Computed values

We ran HSE06+D3 on monoclinic Be$_2$F$_3$I (space group Cm) and found that its calculated minimum direct band gap is 6.111 eV.
When Au2AsPS8 (space group C2) is calculated with HSE, the calculated minimum direct band gap is 1.671 eV.
When BaYCuS3 (space group Cmcm) is calculated with HSE, the calculated minimum direct band gap is 2.407 eV.
When cubic Tl$_2$SCl$_6$ (space group Fm-3m) (with the lattice vectors of Cs$_2$SCl$_6$) is calculated with DD-r2SCANH, the calculated minimum direct band gap is 4.021 eV.
When orthorhombic ordered In$_{0.5}$Al$_{0.5}$P$_{0.5}$Sb$_{0.5}$ (space group Pmm2) is calculated with B3PW91, the calculated minimum direct band gap is 1.245 eV.
When orthorhombic ordered In$_{0.8}$Ga$_{0.2}$As$_{0.2}$Sb$_{0.8}$ (space group Imm2) is calculated with HISS+SOC, the calculated minimum direct band gap is 0.177 eV.
We ran HSE on rhombohedral Cs$_3$PS$_3$ (space group R3m) (under uniaxial strain of +1.5% in the [1-100] direction) and found that its calculated minimum direct band gap is 3.480 eV, its strain energy per atom is 0.166 meV/atom and its applied uniaxial stress (σ > 0 for tension) is 0.132 GPa.
When rhombohedral ordered AlP$_{0.4}$As$_{0.4}$Sb$_{0.2}$ (space group R3m) is calculated with HSE, the calculated minimum direct band gap is 1.493 eV and the hole effective mass m$_h$* harmonically averaged over directions is 0.288 mₑ.
When chalcopyrite silver thiogallate (space group I-42d) (-1.5% (001) biaxial strain) is calculated with LDA+SOC, the calculated minimum direct band gap is 0.873 eV. In the lab, unstrained AgGaS2 (I-42d) shows a band gap of 2.64 eV (300 K, direct, absorption).
When rhombohedral InFBrI (space group R3m) is calculated with DD-PBE0, the calculated minimum direct band gap is 1.988 eV.
When rhombohedral CdAlAsSe (space group R3m) (with the lattice vectors of ZnAlAsSe) is calculated with GGA-PBEsol, the calculated minimum direct band gap is 1.571 eV.
We ran HSE on B3 magnesium telluride (under uniaxial strain of -1% in the [110] direction) and found that its calculated minimum direct band gap is 3.226 eV. When unstrained MgTe (zincblende, F-43m) is measured, the band gap is 3.4 eV (direct, low temperature).
When tetragonal ordered CaS$_{0.5}$Se$_{0.5}$ (space group P4/mmm) is calculated with PBEsol+D3(BJ), the calculated minimum direct band gap is 2.391 eV.
We ran r²SCAN on CaSnN2 (space group I-42d) and found that its calculated minimum direct band gap is 1.713 eV. Experimentally, CaSnN2 (R-3m) has a band gap of 2.3 eV (UV-vis diffuse reflectance).
We ran HSE on monoclinic BaCdSn$_2$Se$_4$ (space group C2/m) and found that its calculated minimum direct band gap is 1.688 eV and its hole effective mass m$_h$* harmonically averaged over directions is 0.426 mₑ.
We ran HSE on tetragonal Na$_2$CuAsS$_4$ (space group I-42m) and found that its calculated minimum direct band gap is 2.081 eV.
We ran r²SCAN on cubic SrTiIrIn (space group F-43m) and found that its calculated minimum direct band gap is 1.010 eV.
We ran HSE on tetragonal Cs$_2$MgI$_2$Cl$_2$ (space group I4/mmm) and found that its calculated minimum direct band gap is 4.498 eV.
When γ-InSe (space group R3m) is calculated with evGW@r2SCAN, the calculated minimum direct band gap is 1.540 eV. As measured, it has a smallest direct gap of 1.35 eV (rhombohedral).
When cubic Ca$_2$ScNbO$_6$ (space group Fm-3m) is calculated with RS-DDH, the calculated minimum direct band gap is 4.852 eV.
We ran HSE on AlN (space group P42/mnm) (-2% biaxial strain in the (110) plane) and found that its calculated minimum direct band gap is 5.468 eV. Experiment gives AlN (F-43m) a smallest direct gap of 5.93 eV (film, spectroscopic ellipsometry).
We ran SCAN on K3BrI2 (space group P-3m1) and found that its calculated minimum direct band gap is 4.348 eV.
When Hg3ZnTe4 (space group Amm2) (at 1 GPa) is calculated with HSE, the calculated minimum direct band gap is 0.431 eV.
We ran RS-DDH on Sr2Ta2O7 (space group Cmcm) (at 10 GPa) and found that its calculated minimum direct band gap is 5.036 eV. Experiment gives Sr2Ta2O7 (Cmcm) at ambient pressure a band gap of 4.6 eV (powder).
When monoclinic ordered MoSSe$_{0.5}$Te$_{0.5}$ (space group Cm) (+2% (100) biaxial strain) is calculated with rVV10, the calculated minimum direct band gap is 0.904 eV.
We ran SCAN on tetragonal hafnium silicate (space group I4$_1$/amd) ([110]–[001] shear strain: +1.5%) and found that its calculated minimum direct band gap is 6.304 eV.
When rhombohedral TiSi$_6$C$_7$ (space group R3m) is calculated with HISS+SOC, the calculated minimum direct band gap is 2.601 eV.
When rhombohedral strontium hexafluorotitanate (space group R-3m) (-0.75% (0001) biaxial strain) is calculated with HSE, the calculated minimum direct band gap is 6.687 eV.
When monoclinic Au$_4$H$_4$SeS$_3$ (space group Cm) (under biaxial strain of -2.4% in the (100) plane, other dimensions fixed) is calculated with optB88-vdW, the calculated minimum direct band gap is 1.530 eV.
When tetragonal SbAsO$_4$ (space group I4$_1$/a) is calculated with DD-r2SCANH, the calculated minimum direct band gap is 4.208 eV.
We ran HSE on Al2AsSb (space group P-4m2) (+1.2% biaxial strain in the (001) plane) and found that its calculated minimum direct band gap is 1.348 eV, its strain energy per atom is 2.318 meV/atom and its average in-plane normal stress (+ tensile, − compressive) is 1.180 GPa.
We ran vdW-DF2 on monoclinic Sc$_3$BiSeTe$_5$ (space group Cm) (+1% (100) biaxial strain) and found that its calculated minimum direct band gap is 0.882 eV.